Computed values

Compound & Space group & System & experiment & Functional & Remark & Volume per atom [Å³ per atom] \\
\hline
CO$_{2}$ (carbon dioxide) & Pnma & optimized starting from the Pna2_1 phase & CO2 (Pa-3): volume = 14.82 Å³/atom (150 K, diffraction) & HSE06+D3 & doubtful: two programs disagree under rVV10 & 15.3 \\
NaYPo$_{2}$ & R$\bar{3}$m & - & - & GGA-PBEsol & - & 32.9 \\